Within DFT-PBE, rhombohedral Cd4SSeTe2 in R3m (+4.5% biaxial strain in the (0001) plane) is found to have an average volume per atom of 33.7 Å^3/atom.

Within DFT-PBEsol, rhombohedral Li2TaNbO6 in R3 (+0.8% biaxial strain in the (0001) plane) is found to have an average volume per atom of 10.6 Å^3/atom.

cubic NdB6 in Pm-3m (at 2.5 GPa) was studied in MACE-MPA-0 (machine-learned potential), where its average volume per atom equals 10.1 Å^3/atom. In experiments on NdB6 (Pm-3m) at ambient pressure, the volume is 10.05 Å³/atom (diffraction).

2H-Si0.5Ge0.5 was studied in DFT-PBEsol, where its average volume per atom equals 21.2 Å^3/atom.

NiCuAl6 in P-6m2 was studied in EAM (force field), where its average volume per atom equals 16.7 Å^3/atom.

Within DFT-PBE, 4H-SiC (started as P63mc (form 1)) is found to have an average volume per atom of 10.5 Å^3/atom. As measured, SiC (R3m) has a volume of 10.33 Å³/atom (diffraction).

Within PET-OMat-S (machine-learned potential), rhombohedral CdFeOS in R3m (-1% uniaxial strain along [0001]) (remark: doubtful: it relaxed to a cell whose proportions differ from the given one's by over 8%) is found to have an average volume per atom of 15.3 Å^3/atom.

Within DFT-PBEsol, BCT-ZnO (at 4.5 GPa) is found to have an average volume per atom of 12.0 Å^3/atom. In experiments on ZnO (P63mc) at ambient pressure, the volume is 11.80 Å³/atom (diffraction).

Within PBE+D3, cubic K2SeBr6 in Fm-3m (at 2 GPa) is found to have an average volume per atom of 29.6 Å^3/atom. As measured, K2SeBr6 (Fm-3m) at ambient pressure has a volume of 30.91 Å³/atom (diffraction).

tetragonal NaLiAsPN4 in I-4 (+1.5% uniaxial strain along [001]) was studied in DFT-PBEsol, where its average volume per atom equals 11.0 Å^3/atom.

tetragonal Y2Sn2O5Se2 in I4/mmm (at 4 GPa) was studied in optB88-vdW, where its average volume per atom equals 17.2 Å^3/atom.

Within RPBE, CsCl-type LaZn is found to have an average volume per atom of 27.7 Å^3/atom. As measured, it has a volume of 26.37 Å³/atom (diffraction).